Q: What does MEAM (force field) give for MnFeNi2 (space group Pmmm) (-0.75% biaxial strain in the (010) plane)?
A: The E_strain is 0.866 meV per atom and the ⟨σ∥⟩ (tension positive) is -1.601 GPa.

As measured, unstrained LaCo5 (P6/mmm) has a volume of 14.96 Å³/atom (diffraction).
Task: estimate the GGA-PBEsol result for CaCu5-type LaCo5 (space group P6/mmm) (+1% biaxial strain in the (0001) plane).
Answer: average volume per atom 14.0 A^3/atom